- Li3Zn intermetallic (No. 139): r²SCAN+rVV10 B0 25 GPa
- thorium copper germanide (Th3Cu2Ge4) (No. 12): r2SCAN B0 115 GPa
- K2Ga2Sb2O7 (P-3m1): r2SCAN B0 49 GPa
- half-Heusler TiNiSn (No. 216): r2SCAN B0 137 GPa [expt.: bulk modulus = 124.9 GPa]
- barium dysprosium copper telluride (BaDyCuTe3) (No. 63): r2SCAN B0 39 GPa
- ErAu2In (Fm-3m): PBEsol B0 112 GPa
- lanthanum samarium chromium oxide (La3SmCr4O12) (No. 6): r²SCAN+U B0 188 GPa
- magnesium gallium selenide (Mg3Ga2Se6) (No. 146): r2SCAN B0 36 GPa
- Mn6Sn2CN (No. 123): r2SCAN B0 99 GPa
- orthorhombic LiO2: r2SCAN B0 54 GPa
- In2SiTe (I-42d): r²SCAN+rVV10 B0 48 GPa
- CaGeO3 wollastonite: r2SCAN B0 88 GPa [expt.: bulk modulus = 82 GPa (wollastonite)]
- nickelphosphide (Ni3P): r2SCAN B0 221 GPa [expt.: bulk modulus = 195 GPa (schreibersite, 298 K, isothermal, 3rd-order Birch-Murnaghan fit, powder and single-crystal data combined, synchrotron XRD compression)]
- copper manganese telluride (Cu2MnTe3) (No. 11): r2SCAN B0 22 GPa
- titanium molybdenum nitride (TiMoN2) (No. 166): r2SCAN B0 325 GPa
- strontium tin sulfide (SrSn3S4) (No. 6): r²SCAN+rVV10 B0 42 GPa
- Cu3TaTeSe2S (Cm): r²SCAN+rVV10 B0 43 GPa
- YAuS2 (P63/mmc): r2SCAN B0 61 GPa
- neodymium manganese iron silicide (Nd2Mn3FeSi4) (No. 115): r2SCAN B0 97 GPa
- FeCo3Ni3 intermetallic (No. 146): r2SCAN B0 215 GPa
- magnesium palladium fluoride (MgPdF6) (No. 225): r2SCAN B0 81 GPa
- strontium nickel silicide (Sr2NiSi) (No. 160): r2SCAN B0 24 GPa
- copper nickel oxide (Cu2NiO2) (No. 15): r²SCAN+U B0 82 GPa
- SrGeO3 (No. 148): r2SCAN B0 139 GPa [expt.: SrGeO3 (Pm-3m): bulk modulus = 194 GPa (powder X-ray diffraction in a diamond anvil cell)]